Compound & Symmetry & System & experimental value & Functional & Remark & Result \\
\hline
pseudomorphic Hf overlayer on W(100) & - & 2 monolayers & - & r2SCAN+rVV10 & the slab's magnetism may be an artefact & vacuum level relative to the Fermi level 4.23 eV; shortest distance between the first layer and substrate W atoms 2.89 Å; atoms-in-molecules (AIM) charge per atom of the first layer 0.88 e; magnitude of the Hirshfeld spin moment per top-layer atom 0.59 μ_B; Ed − EF of the surface layer 1.90 eV \\
the reaction P2* → 2 P* on Al/Ir-terminated IrAl(110) & - & - & - & harmonic transition-state theory on r2SCAN+rVV10//rev-vdW-DF2 & the same calculation in rev-vdW-DF2 missed its lab check on barriers; no saddle, and the path may rise further & log10 of the site-normalized backward rate constant in s⁻¹ at unit coverages, 300 °C 10.7 \\
wurtzite-structure ZnO with 16.7% of its cation sites occupied by Mg & - & (0001) film at -3% biaxial strain, one quasi-random Zn40Mg8O48 cell, uniform polarization reversal through the layered hexagonal structure & - & LDA & not checked against measurements & energy difference between the reversed and initial states at fixed dopant positions -0.1 meV per formula unit \\
decomposition of adsorbed SiH₂F₂ to adsorbed SiHF₂ and adsorbed H on the silicon-terminated (101̄1) face of hexagonal MoSi₂ & - & - & - & harmonic transition-state theory on r2SCAN+rVV10//rev-vdW-DF2 & the same calculation in rev-vdW-DF2 missed its lab check on barriers; the saddle is mainly another motion than the bond's breaking & log10 of the rate constant of the forward reaction in s⁻¹ at 200 °C 8.8; log10 of the rate constant of the forward reaction in s⁻¹ at 300 °C 9.3; log10 of the rate constant of the forward reaction in s⁻¹ at 400 °C 9.7; log10 of the reactive sticking probability at 300 °C -3.7 \\
Br-adsorbed Cu(111) (θ = 9.1 Br/nm², initially adsorbate-free surface) & - & 0.66 nm² cell & - & r2SCAN+rVV10 & a rebuilt layer, which a real surface needn't reach & no. of broken back bonds (whole cell) 8 \\
a-Si₃N₄ with 4.3 NH₂/nm² and 4.3 NH/nm² & - & reaction [C5H7O2]* + Mo(MeCp)(CO)2(NO) → [C5H7O2]Mo(MeCp)(CO)(NO)* + CO (Mo(MeCp)(CO)2(NO) = dicarbonyl(methylcyclopentadienyl)(nitrosyl)molybdenum) at a full inhibitor layer of acetylacetone (enol) (bound by Hacac + NH2* → C5H7O2* + NH3; 3.4 per nm²), less one molecule per cell,, 1.16 nm² cell, gas at 10 Pa & - & transition-state theory on HSE06-D3(BJ)//r2SCAN+rVV10 & not checked against measurements; an unconfirmed saddle; its edge-sharing tetrahedra may be unusually reactive; one patch of a glass that a learned potential made; the slab has a lower form; with estimated vibrations & kB T² d ln k/dT for the reaction from the adsorbed state at 250 °C 1.91 eV; log10[k(250 °C)/s⁻¹] for the adsorbed precursor state reacting -5.3; log10(k_rev/s⁻¹) at 250 °C 4.0; log10 of the reaction probability at 250 °C -16.2 \\
gallium-doped Hf₀.₅Zr₀.₅O₂, monoclinic P21/c polymorph, 6.25% cation-site substitution, 1.56% of O sites vacant as compensation & - & clamped to the polar phase's (001) plane at +2% biaxial strain, in its own lowest orientation, one quasi-random Hf15Zr15Ga2O63 cell & - & r2SCAN+rVV10 & not checked against measurements & mean strain-clamped static permittivity, electronic plus ionic 18.4; static permittivity normal to the film at fixed strain, with its long axis in the film's plane and its twofold axis in the film's plane 20.6; ⟨ε∞⟩ 4.65; ε_min^S (static, smallest principal value) 15.7; intermediate principal component of the static permittivity tensor (clamped) 18.8; largest principal static dielectric constant at fixed strain 20.8 \\
H₂* → 2 H* on C-precovered Mo(321) (7.2 C/nm²) & - & 1.11 nm² cell & - & harmonic transition-state theory on r2SCAN+rVV10//rev-vdW-DF2 & the same calculation in rev-vdW-DF2 missed its lab check on clean surfaces' barriers; the surface itself rearranges & log10 of the rate constant of the forward reaction in s⁻¹ at 200 °C 13.0; log10 of the rate constant of the forward reaction in s⁻¹ at 300 °C 13.0; log10 of the rate constant of the forward reaction in s⁻¹ at 400 °C 13.0; log10 of the site-normalized backward rate constant in s⁻¹ at unit coverages, 300 °C 5.3; log10 of the reactive sticking probability at 300 °C, assuming no blocking by the layer 0.0 \\
a-In–Ga–Zn–O with cation ratio In:Ga:Zn = 2:2:1 & - & O atom (bonded to 1 In, 1 Ga and 1 Zn; to 1 In, 1 Ga and 2 Zn without the defect; 3.66 Å from the defect) at interstitial H (charge -1; as a hydroxyl; nearest metals Zn at 2.3 Å, Zn at 2.4 Å, Ga at 2.7 Å, Zn at 2.7 Å and Ga at 2.7 Å) & - & r2SCAN & not checked against measurements; a learned potential made the glass; the structure isn't a minimum in HSE06; metals trap two of the electrons, and in HSE06 such forms are almost never as stable as charge +1; without the cell's charged background, about 0.2 eV higher per unit of positive charge; with the core hole its sign may differ & initial-state O 1s core-level binding energy shift relative to the O average in the defect-free film -0.41 eV; initial-state ΔBE(O 1s) vs. the same atom without the defect -0.49 eV \\
amorphous In-Zn oxide (In:Zn = 1:1) & - & Zn atom (bonded to 5 O; 3.73 Å from the defect) at an O vacancy (charge +2; the missing O was bonded to 3 In and 1 Zn; nearest metals Zn at 2.1 Å, In at 2.4 Å, In at 2.6 Å, In at 2.7 Å and Zn at 2.8 Å) & - & r2SCAN & such values missed their lab check; a learned potential made the glass & ⁶⁷Zn quadrupole coupling constant (C_Q) 20.2 MHz; ηQ 0.30 \\
Ru & P63/mmc & under a constant hydrostatic tension of 2 GPa, in tension along [0001], other stresses relaxed, stress and strain counted from the hydrostatic state & - & r2SCAN & not checked against measurements; approximate; only a few wavevectors were tested & critical true stress σc (phonon instability occurs first) 33.1 GPa; tensile engineering strain at first instability 7.0 % \\
aqueous oxidation of the Ge-Si bond of Ge(SiH3)(OH)2-SiH3 (a cluster model of SiGe) by peracetic acid with HF & - & 3 further explicit waters, etchant at 1 mol/L, its parts already together, an alternative to the lowest path found, multistep oxidation & - & LC-ωPBE-D3(BJ)/SMD//B3LYP-D4 & this method missed its lab check; ωB97M-V's barriers for Ge and SiGe are far above those from measured etch rates & ΔG‡(25 °C, largest rise from reactants or any earlier minimum) 106.2 kJ mol⁻¹ \\
gas-phase dissociative ionization e⁻ + Ga(NEt2) → Ga⁺ + NEt2 + 2 e⁻ & - & - & - & ωB97M-V//ωB97X-D3(BJ) & not checked against measurements & thermochemical threshold at 0 K 8.95 eV \\
tetragonal ZnI₂ & I4₁/acd & - & - & r2SCAN+rVV10//rev-vdW-DF2 & not checked against measurements & ΔHf (from solid Zn and I₂ gas) -0.9 eV atom⁻¹ \\
substrate-free 1L-GaS with one adsorbed S atom & - & - & - & r2SCAN+rVV10 & the same atoms are lower as another defect; such values missed their lab check & charge-state transition level (+1/0) referenced to the VBM -0.11 eV; charge-state transition level (+1/0) under the CBM 2.91 eV; Fermi-level position of the +1/0 charge-state transition, with the vacuum level as zero -6.60 eV; charge-state transition level (0/-1) referenced to the VBM 3.00 eV; charge-state transition level (0/-1) under the CBM -0.20 eV; Fermi-level position of the 0/-1 charge-state transition, with the vacuum level as zero -3.49 eV \\
t-Hf₀.₅Zr₀.₅O₂ (space group P42/nmc) co-doped with 6.25% La and 6.25% Sc on cation sites plus 3.12% compensating V_O per O site & - & stress-free, one quasi-random Hf14Zr14La2Sc2O62 cell & - & r2SCAN+rVV10 & not checked against measurements; the tetragonal cell is distorted, and is tetragonal only on average & ⟨ε∞⟩ 4.85 \\
gas-phase DEA reaction Si(SiCl₃)Cl₂ + e⁻ → Si(SiCl₃)Cl⁻ + Cl & - & - & - & PBE0-D3(BJ)//ωB97X-D3(BJ) & not checked against measurements & thermochemical threshold at 0 K 1.17 eV \\
Bi adatom on free-standing 1H-WSe₂ monolayer with a WSe_3 vacancy cut from the upper face, one W removed with three of its Se neighbours & - & - & - & r2SCAN+rVV10 & not checked against measurements; leaving the opening costs more & Eb(top→bottom) through the sheet, referenced to the landing site 1.45 eV; energy barrier for penetration through the sheet from below, measured from the landing site 1.39 eV \\
bare Si(100), with buckled dimers (p(2×2)) & - & one impact of a neutral 50 eV Ar atom, incident along the normal, aimed at a point 0.1 Å from the highest Si atom, on a line that passes 0.10 Å from Si at the top and 1.82 Å from Si 1.4 Å below the top, slab at 0 K & - & r2SCAN molecular dynamics & not checked against measurements; one trajectory, not a mean & kinetic energy of the scattered Ar 1.15 eV; energy ratio E1/E0 of the scattered Ar projectile 2.3 %; θ_out of reflected Ar w.r.t. the surface normal 22 deg; θ_scat of reflected Ar (measured from the incident direction) 158 deg \\
gas-phase reaction Co(EtCp)2 → Co + [CH3][CH2][C]1[CH][CH][CH][CH]1[CH]1[CH][CH][CH][C]1[CH2][CH3] & - & - & - & ωB97M-V//PBE0-D3(BJ) & this method missed its lab check on main-group barriers; the saddle lies below the separated products; spin-contaminated; a ground state's spin is unsure; a bond opens before this saddle, over an unknown barrier; the products need a change of spin & enthalpy barrier at 298 K for one step 292.8 kJ mol⁻¹ \\
the reaction CH2CHC* → CHCHC* + H* on Si-terminated TaSi2(10-12) & - & - & - & harmonic transition-state theory on r2SCAN+rVV10//rev-vdW-DF2 & the same calculation in rev-vdW-DF2 missed its lab check on barriers; the surface itself rearranges & log10 of the rate constant of the forward reaction in s⁻¹ at 200 °C 6.8; log10 of the rate constant of the forward reaction in s⁻¹ at 300 °C 7.9; log10 of the rate constant of the forward reaction in s⁻¹ at 400 °C 8.6; log10 of the site-normalized backward rate constant in s⁻¹ at unit coverages, 300 °C 3.9 \\
amorphous ternary oxide containing indium and zinc in a mole ratio of 2 to 1 & - & In atom (bonded to 5 O at 2.10 to 2.28 Å), defect-free, quenched sample 2 & - & r2SCAN with semicore states & such values missed their lab check, which had only other elements; a learned potential made the glass & indium-115 quadrupolar coupling C_Q 332 MHz \\
h-BN & P63/mmc & vacancy of N next to interstitial H, at the measured lattice, charge +1, spin 1/2, about Cs symmetry, nucleus: H with 1 B at 1.22 Å, part of the defect, 2.07 Å from the atom with the most spin & - & r2SCAN on HSE06 geometries & this charge is never the stable one & isotropic component of the ¹H hyperfine tensor 173 MHz; electron–nuclear dipolar coupling A_dip of ¹H (A∥ = A_iso + 2A_dip) 13.7 MHz; site spin magnetisation (Voronoi-cell integration) 0.123 electrons \\
WO3 & P21/c & interstitial H & - & r2SCAN with HSE06 band edges & a lower state may be missing & most positive stable charge 1 e; lower end of the stable charge-state range 0.00 e \\
am-Al₂O₃ with a surface OH concentration of 7.2 per nm² & - & Ta atom (bonded to 5 Cl, and to O of the surface) of intact adsorbed TaCl5, coverage 0.90 per nm² & - & PBEsol ΔSCF on r2SCAN+rVV10 geometries & not checked against measurements; one small patch, and a learned potential made the glass; the surface is metastable, as it has a lower form; a bond of the surface opens; less sure for a transition metal in a compound & Ta 4f7/2 binding energy shift relative to Ta bonded to 5 Cl in gas-phase TaCl₅ -2.64 eV \\
Mo(C₆H₆) + CO dissociation channel of the isolated Mo(C₆H₆)(CO) molecule & - & - & - & B2GP-PLYP-D3(BJ)//ωB97X-D3(BJ) & not checked against measurements & bond dissociation energy (BDE) at 0 K 2.15 eV \\
activated complex in the gas-phase protolytic reaction between ZnCl₂ and HCOOH that yields Zn(HCOO)Cl and HCl & - & singlet path & - & ωB97X-D3(BJ) & - & interatomic distance R(H-Cl) of the incipient bond 1.32 Å; Mayer bond index for the forming H-Cl bond 0.86 \\
F on O's site in amorphous InGaZnO4 of low density (5.53 g/cm³) & - & mean over sites, Fermi level at the conduction band minimum, against ½F2 and ½O2 & - & DD-PBE0 & a learned potential made the glass; not checked against measurements & energy of formation for charge state +1 -0.44 eV \\
the reaction Al(CH3CH(CH3)O)Cl* → Al(CH3CH(CH3)O)* + Cl* on Al-terminated Al3Ti(110) & - & - & - & harmonic transition-state theory on rev-vdW-DF2 & this method missed its lab check on barriers & log10 of the rate constant of the forward reaction in s⁻¹ at 200 °C 3.4; log10 of the rate constant of the forward reaction in s⁻¹ at 300 °C 5.0; log10 of the rate constant of the forward reaction in s⁻¹ at 400 °C 6.2; log10 of the site-normalized backward rate constant in s⁻¹ at unit coverages, 300 °C 11.9 \\
Ca2Au2Pb & P4/mbm & - & a = 8.038, c = 3.825 Å (293 K, diffraction) & r2SCAN & - & length of lattice vector a 8.098 Å; unit-cell edge length c 3.797 Å \\
borophosphosilicate glass with three B and two P to 14 Si (modelled as Si28B6P4O75) & - & one H2O molecule & - & transition-state theory on r2SCAN on r2SCAN+rVV10 geometries & not checked against measurements; the glass is a bond-switching model; may hold only below about 10^2 Pa; uncertain by an order of magnitude or more; a real film may be far more permeable; in some cells a lower path may be missing & common logarithm of the infinite-dilution permeability in mol m⁻¹ s⁻¹ Pa⁻¹ at T = 25 °C (median of 5 supercells) -20.3 \\
a-SiO₂ & - & reaction Si-O + HCl → Si-Cl + H-O of one molecule with one Si-O bond, at one 1.63 Å bond picked for a low product, with the attacked Si bonded to 4 O, and the leaving O to 2 Si at an angle of 143° to the bond & - & r2SCAN+rVV10 & a learned potential made the glass & zero-point vibrational energy correction for the pre-reactive complex with respect to the separated molecule and glass 0.05 eV; zero-point correction to ETS, with the free gas and the empty glass as reference 0.03 eV; ZPE correction to ΔE_rxn (relative to the separated gas molecule and glass) 0.13 eV \\